Simulation summary

GaInO$_3$ (P2/m, monoclinic) by DFT (PBEsol) -> volume per atom 17.8 A^3/atom [experiment: GaInO3 (P63/mmc): volume 11.42 Å³/atom (diffraction)]
ordered Cd$_{0.25}$Hg$_{0.75}$S (R3m, rhombohedral), uniaxial strain ∥ [11-20]: +1.2% by GAM -> volume per atom 27.9 A^3/atom
ordered InAs$_{0.875}$Sb$_{0.125}$ (P-4m2, tetragonal) by DFT (r2SCAN) -> volume per atom 29.3 A^3/atom
Lu2C (P-3m1) by hybrid DFT (HSE06) -> volume per atom 21.4 A^3/atom